First-principles data

With HSE06@PBE, we obtain for SnZnO$_2$ (P4mm) a calculated band gap of 2.27 eV. With optB88-vdW, we obtain for tantalum phosphide (P$\bar{6}$m2) (same cell size and shape as MoP) a calculated band gap of 0.00 eV. When unstrained TaP (I41md) is measured, the band gap is 0 eV (metallic, no gap).